DFT results

Q: What does HSE06 give for UGeS (I4/mmm, #139)?
A: The calculated band gap is 0.00 eV.

Task: estimate the r2SCAN result for PtNi$_{2}$Ga intermetallic (I$\bar{4}$m2, #119) (at 5 GPa).
Answer: calculated band gap 0.00 eV

Q: What does HSE06 give for Ti2ZnGa3 (Cmmm) (-1.5% uniaxial strain along [100], other dimensions held)?
A: The calculated band gap is 0.00 eV.

Q: What does evGW0@r2SCAN give for Cs2ZrI3Cl3 (Fmm2)?
A: The calculated band gap is 4.63 eV.

Task: estimate the r2SCAN0 result for BaHfAs$_{2}$O$_{8}$ (C2/m, #12).
Answer: calculated band gap 7.19 eV

Q: What does HSE06+D3 give for elemental nitrogen (C2/m, #12) (at 1 GPa)?
A: The calculated band gap is 9.25 eV.
Experiment gives N2 (Pa-3) an optical gap of 8.5 eV (film, 6 K, VUV absorption).

Q: What does HSE06 give for SrPdTe (I41md)?
A: The calculated band gap is 0.63 eV.

Q: What does r2SCAN give for CdZn5Te6 (P3m1)?
A: The calculated band gap is 1.45 eV.

Q: What does GW (G0W0 from r2SCAN) give for KNbO3 (P4mm) (+1.8% shear strain between [110] and [001])?
A: The calculated band gap is 3.43 eV.

Task: estimate the AM05 result for the lithium zirconium oxide LiZr$_{3}$O$_{6}$ (Cm, #8).
Answer: calculated band gap 0.00 eV

Task: estimate the PBEsol result for HfPdSb (P-62m) (-0.5% biaxial strain in the (0001) plane).
Answer: calculated band gap 0.00 eV

Q: What does HSEsol give for YbCuIn$_{2}$ intermetallic (Cmcm, #63)?
A: The calculated band gap is 0.00 eV.

Task: estimate the PBE0 result for the yttrium scandium aluminum oxide Y$_{2}$ScAlO$_{6}$ (R$\bar{3}$, #148).
Answer: calculated band gap 6.94 eV

Task: estimate the PBEsol result for ordered Ta$_{0.5}$Nb$_{0.5}$Ir$_{3}$ (P$\bar{6}$m2, #187) (+3% (0001) biaxial strain).
Answer: calculated band gap 0.00 eV

Q: What does r2SCAN give for MoCo$_{4}$Al$_{5}$ intermetallic (P4/mmm, #123) (-1.2% (001) biaxial strain)?
A: The calculated band gap is 0.00 eV.

Q: What does PBEsol give for Ag2CdSiTe4 (I-4) (on the lattice of Ag2ZnSiTe4)?
A: The calculated band gap is 0.69 eV.